Computed values

Formula	Space group	Case	Theory	Remark	Result	lab value
YTi2N3	I4/mmm	on the lattice of YZr2N3	DFT (PBEsol)	-	lowest zone-centre optic mode frequency (negative when imaginary) -98.84 cm-1	-
CaCdAsH	P63mc	-	B1WC	-	theoretical Eg (direct) 2.068 eV	-
CaLaAu4	Imm2	-	PET-OMat-S (machine-learned potential)	-	E_f -0.8 eV per atom	-
Cu2GeSTe2	Imm2	-	DFT (PBEsol)	-	compression modulus 64 GPa	-
GeSi5	Imm2	under 6 GPa	r2SCAN meta-GGA	without LO-TO splitting	highest Γ-point phonon frequency 542 cm-1	-
Ga2AlTe3	C2/m	+2.4% uniaxial strain along [010]	rVV10	-	mean atomic volume 32 Å3/atom	-
chalcopyrite AgGaS2	I-42d	-3% biaxial strain in the (110) plane	HSE06 hybrid DFT	-	lattice strain Δd/d0 of the (110) planes 2.893 %	-
Ag2PbBr4	C2/m	+1.5% biaxial strain in the (010) plane, other dimensions held	r2SCAN meta-GGA	doubtful: it relaxed to a cell whose proportions differ from the given one's by over 8%	lowest zone-centre optic mode frequency (negative when imaginary) 15.67 cm-1	-
Sc2InAlN4	R3m	-	r2SCAN meta-GGA	-	E_f -1.4 eV per atom	-
BaMgAu2Zn2	P-3m1	-	DFT (PBEsol)	-	mean atomic volume 22 Å3/atom	-
ScInS2	P63/mmc	-4.5% biaxial strain in the (0001) plane	r2SCAN meta-GGA	doubtful	theoretical Eg (direct) 1.772 eV	-
gamma′-Ni3Al	-	-	OFR2	-	average DOS within approximately ±0.2 eV of the Fermi level 0.709 states/eV per atom; average band velocity magnitude at EF 2.723 10⁵ m/s; near-EF spin polarization -55.40 %; maximum local spin moment 0.286 μ_B	ordered moment 0.075 μB (cubic Cu3Au type (L1_2), for Ni, magnetisation)
Pd3S2	R32	-	r2SCAN meta-GGA	-	unit cell dimension a 6.173 Å; length of lattice vector c 7.808 Å; D_calc 7.413 g cm⁻³; mean distance to the closest neighbouring atom 2.435 Å	-
BaSr2CaO4	Cmmm	-	SCAN+rVV10	-	mean atomic volume 17 Å3/atom	-
HfTiSn2C4	P3m1	-	r²SCAN+rVV10	-	mean atomic volume 15 Å3/atom	-
CdPtNiZn	I-4m2	-	HSE12	-	theoretical Eg 0.0 eV	-
rhombohedral perovskite KNbO3	-	under uniaxial strain of -1.5% in the [1-100] direction	r2SCAN meta-GGA	without LO-TO splitting	highest Γ-point phonon frequency 605 cm-1	unstrained KNbO3 (R3m): highest zone-centre phonon 600 cm⁻¹ (A1(TO) frequency)
Sc5Ir	C2/m	-	PET-MAD-S 1.6 (machine-learned potential)	without LO-TO splitting	highest Γ-point phonon frequency 247 cm-1	-
L12 Mn3Ge	Pm-3m	(001)-plane biaxial strain: -1%	r2SCAN meta-GGA	without LO-TO splitting	highest Γ-point phonon frequency 271 cm-1	-
HgPb3Se3Te	R3m	under 6 GPa	DFT (PBEsol)	-	lowest zone-centre optic mode frequency (negative when imaginary) 29.50 cm-1	-
Ni2Ag3	R-3m	-	DFT-LDA	-	average DOS within approximately ±0.2 eV of the Fermi level 0.885 states/eV per atom; near-EF spin polarization -32.35 %	-
ZrSnTe4	P3m1	-	r²SCAN+rVV10	-	average DOS within approximately ±0.2 eV of the Fermi level 0.258 states/eV per atom	-
Mn2CoSn	F-43m	-	r2SCAN meta-GGA	doubtful: the run may have ended in a false, metastable or unconverged electronic or spin state	near-EF spin polarization 44.62 %; maximum local spin moment 3.921 μ_B	-
WC	Fm-3m	-	r²SCAN-L	-	mean atomic volume 11 Å3/atom	WC (P-6m2): volume 10.32 Å³/atom (diffraction)